LiAg7 intermetallic (Fm-3m), +1.6% uniaxial deformation along [110] by PET-OMAD-S (machine-learned potential) → energy relative to the unstrained cell 1.163 meV/atom, uniaxial stress, positive in tension 1.403 GPa
RbNa2Fe2F7 (rubidium sodium iron fluoride) (I4/mmm) by r2SCAN → net magnetic moment 0.00 μB/atom
ordered PbGe0.5Si0.5 (R3m), in the Sn2GeSi lattice by LDA → mean distance to the nearest neighbour 2.871 Å, mean distance from the Pb site to its 4 nearest neighbours 3.012 Å
Ba3HfSn2O9 (barium hafnium tin oxide) (P4/mmm) by LDA (remark: doubtful) → hole mass (harmonic mean over directions) 1.401 m_e
TiWTaC3 (titanium tungsten tantalum carbide) (P3m1), ε_biax = -1% in the (0001) plane by PBEsol → density of states within about 0.2 eV of the Fermi level 0.343 states/eV per atom, energy relative to the unstrained cell 3.877 meV/atom, mean in-plane stress, positive in tension -5.981 GPa
Y2LuScO6 (yttrium lutetium scandium oxide) (P3m1), ordered P3m1 structure with 40% unlike-atom pairs by SevenNet-l3i5 (machine-learned potential) → volume 13.0 Å³/atom
ordered Cd0.2Mg0.8O (I-4m2) by r2SCAN → mean electron effective mass 0.41 m_e
MnFe2Co3 intermetallic (Cmmm) by LDA → net magnetic moment 2.25 μB/atom
simple cubic Ge by PBE+rVV10L → density of states within about 0.2 eV of the Fermi level 0.481 states/eV per atom, mean Fermi velocity 14.17 10⁵ m/s, shear modulus (Hill average) 23.68 GPa, Young's modulus (Hill average) 64.02 GPa, elastic constant C11 155.2 GPa, elastic constant C12 30.17 GPa; vs measured: Ge (Fd-3m): shear modulus = 54.8 GPa, Young's modulus = 131.7 GPa (298 K)
B2NAs (P-6m2) by LDA → hole mass (harmonic mean over directions) 0.085 m_e
MoWS4 (P-6m2) by GFN1-xTB (tight binding) (remark: doubtful: it relaxed to a cell whose proportions differ from the given one's by over 8%) → calculated band gap 0.93 eV; vs measured: MoWS4 (alloy, P63/mmc): band gap = 1.4 eV (photoluminescence at ambient conditions)
AgCuIn intermetallic (P3m1) by LDA → volume 16.0 Å³/atom
ordered Mg0.5Zn0.5O (P-4m2) by PBE → volume 12.3 Å³/atom
cubic BaTiO3 (Pm-3m), -4.5% biaxial strain in the (001) plane by MACE-MPA-0 (machine-learned potential) → volume 12.4 Å³/atom; vs measured: unstrained BaTiO3 (Pm-3m): volume = 12.89 Å³/atom (diffraction)
Cr2AgTe4 (chromium silver telluride) (Fd-3m) by revTPSS → density of states within about 0.4 eV of the Fermi level 0.304 states/eV per atom, spin polarisation near the Fermi level 30.87 %, largest spin moment on one atom 2.998 μB
ordered Sc0.6Al0.4N (R-3m), +1.5% uniaxial deformation along [11-20] by PBE → energy relative to the unstrained cell 2.391 meV/atom, uniaxial stress, positive in tension 5.074 GPa
InGaAsSb (R3m), ε_biax = -3% in the (0001) plane by PBE+D3(BJ) → density of states within about 0.2 eV of the Fermi level 0.148 states/eV per atom, energy relative to the unstrained cell 16.27 meV/atom, mean in-plane stress, positive in tension -3.013 GPa
TiNiSi4 (F222), at 20 GPa by LDA (VWN) → density of states within about 0.2 eV of the Fermi level 0.540 states/eV per atom
BaCuF4 (Cmc21), -3% uniaxial strain along [001] by revPBE → calculated band gap 0.00 eV
Ba2LiOsO6 (Fm-3m), +1.5% biaxial strain in the (111) plane by TPSS → density of states within about 0.2 eV of the Fermi level 0.432 states/eV per atom, spin polarisation near the Fermi level 81.85 %, largest spin moment on one atom 0.421 μB
LiBiO3 (lithium bismuth oxide) (R-3) by HSE06@PBE → calculated smallest direct gap 2.573 eV; vs measured: LiBiO3 (Pccn): band gap = 1.63 eV
fcc Al by EAM (force field) → bulk modulus 75 GPa; vs measured: bulk modulus = 75 GPa (293 K)
MgCdZn2O4 (magnesium cadmium zinc oxide) (Cm) by PBE+D3(BJ) → calculated band gap 0.72 eV
Cu6ZnBi intermetallic (Pmm2), ε_biax = +2% in the (010) plane by PBE → density of states within about 0.2 eV of the Fermi level 0.293 states/eV per atom, energy relative to the unstrained cell 2.721 meV/atom, mean in-plane stress, positive in tension 1.686 GPa